formula  symmetry  case  theory  remark  result  measured
CdZn₆S₇  R3m, rhombohedral  -  PET-OMat-S (machine-learned potential)  -  incompressibility 66 GPa  -
aluminium selenide (Al₂Se₃)  Cc, monoclinic  ε_biax = -2% in the (001) plane  HISS  -  theoretical bandgap 3.5 eV  unstrained Al2Se3 (Cc): band gap = 3.1 eV
Ta3Ag  Cmmm  -  TM  -  near-Fermi-level density of states (DOS, window half-width ≈ 0.2 eV) 0.837 states/eV per atom; average v_F 3.833 10⁵ m/s  -
ScZr₂N₂  Immm, orthorhombic  -  r²SCAN-L  doubtful: it includes the strain energy of another functional's geometry  formation enthalpy -1.6 eV atom⁻¹  -